Calculated properties

TASK predicts that a nanosheet of S2 Sn1 (R-3m) (2L) has an effective mass of electrons of 0.39 m0.

PBEsol predicts that the (100) surface of Ga3NAsSb (Imm2) (11.2 Å film) has a computed band-gap energy of 0.00 eV.

PBEsol gives a (10-11)-oriented Au2 Sn3 surface (R-3c) (5.9 Å thick) a density of states within about 0.2 eV of the Fermi energy of 0.491 states/eV per atom.

B3PW91 gives a S atom occupying a F lattice site in Cs1 F6 I1 (R-3) (1/18 substitution) a computed width of the largest electronic gap close to E_F of 2.787 eV, a computed HOMO-LUMO energy gap ΔE_HL of 2.020 eV, a M_tot per cell of 1 μB and a max. atomic spin moment m_s of 0.197 μB.

HSE06 predicts that the (110) surface of Ag3Cu2 (I4/mmm) (4.0 Å film) (remark: doubtful: it includes the strain energy of another functional's geometry) has a surface energy per unit area of 1.00 J m⁻².

r2SCAN gives a neutral B vacancy defect in B2 Co9 Ge4 (I-42m) (simulation box of 30 atoms) an avg. 1NN radial relaxation around the defect (+ outward, − inward) of -0.008 Å and a greatest distance moved by any host atom of 0.083 Å.

LDA predicts that neutral K in an interstitial position in As1 Cu3 S4 (P-43m) (vs. pure elements, 32 atoms/cell) (remark: doubtful: it includes the strain energy of another functional's geometry) has an E_form of 0.91 eV.

r2SCAN predicts that a Lu atom occupying a Nb lattice site in L10 NbIr (1/16 substitution) has a density of states within about 0.4 eV of the Fermi energy of 0.790 states/eV per atom.

r2SCAN gives Ir1 Pt1 Rh2 (P4/mmm) an a-axis lattice constant of 2.715 Å, a unit cell dimension c of 7.720 Å, a density ρ of 17.31 g/cc, a ⟨d_NN⟩ of 2.683 Å and a minimum atomic pair distance r_min of 2.672 Å.

PBEsol gives a neutral Zn vacancy defect in As2 Ba2 Mn1 O2 Zn2 (I4/mmm) (vs. pure elements, 36 atoms/cell) an E_form of 0.18 eV.

optB88-vdW gives a nanosheet of Al1 Mn1 Te4 (P2/m) (1 layer thick) a net magnetic moment μ of 0.46 Bohr magnetons per atom.

r2SCAN gives a (100)-oriented Ca1 Mn1 Ru1 Si2 surface (I-4m2) (6.0 Å thick) a ⟨d_NN⟩ of 2.520 Å, a vertical distance between the film's topmost and bottommost nuclei of 4.394 Å and a minimum atomic pair distance r_min of 2.346 Å.

LDA predicts that Cl2 Cr1 O2 Tl1 (Pmm2) has a max. atomic spin moment m_s of 2.948 μB.

r2SCAN gives a (311)-oriented Cr1 Mo1 surface (Fd-3m) (5.4 Å thick) a ⟨d_NN⟩ of 2.326 Å, a vertical distance between the film's topmost and bottommost nuclei of 4.382 Å and a minimum atomic pair distance r_min of 2.226 Å.

WC predicts that a Cu atom occupying an In lattice site (site 1 of 2) in monoclinic InVO4 (C2/m) (1/4 substitution) has a M_tot per cell of 2 μB and a max. atomic spin moment m_s of 0.817 μB.

AM05 predicts that a neutral Ga vacancy defect in Ga1 In2 Mg7 (P3m1) (vs. pure elements, 70 atoms/cell) (remark: doubtful: it includes the strain energy of another functional's geometry) has an E_form of 1.01 eV.

r2SCAN gives a (001)-oriented Ni2 Si4 Ti3 surface (C2/m) (13.6 Å thick) a ⟨d_NN⟩ of 2.353 Å, a vertical distance between the film's topmost and bottommost nuclei of 11.59 Å and a minimum atomic pair distance r_min of 2.217 Å.

vdW-DF2 gives Ga1 Ni1 O6 Si1 Sn1 (R3) a density of states within about 0.4 eV of the Fermi energy of 0.332 states/eV per atom, a spin polarization near the Fermi level of -64.62 % and a max. atomic spin moment m_s of 1.383 μB.

DD-r²SCANH predicts that Re substituting for Cu in CuCNS (P63mc) (1 in 8) has a computed width of the largest electronic gap close to E_F of 2.247 eV and a computed HOMO-LUMO energy gap ΔE_HL of 2.247 eV. In the lab, undoped CuCNS (P63mc) shows a band gap of 3.6 eV.

LDA predicts that Co3Ni2 (R-3m) has a density of states within about 0.2 eV of the Fermi energy of 1.169 states/eV per atom, a spin polarization near the Fermi level of -70.39 % and a max. atomic spin moment m_s of 1.571 μB.

EAM (force field) predicts that a (110)-oriented Mo1 Pd4 W1 surface (P4/mmm) (7.7 Å thick) has a surface energy per unit area of 1.80 J m⁻².

HSE06 predicts that the (100) surface of MgScHf (P4/nmm) (7.9 Å film) has a workfunction of 3.24 eV.

PBEsol predicts that a (111)-oriented film of Pb3 Th1 (ca. 11 Å thick, outermost lead exchanged for tin) has a workfunction of 3.89 eV.

PBEsol+D3 predicts that neutral Li in an interstitial position in H1 La1 O1 (R-3m) (vs. pure elements, 24 atoms/cell) (remark: doubtful: it includes the strain energy of another functional's geometry) has an E_form of 0.45 eV.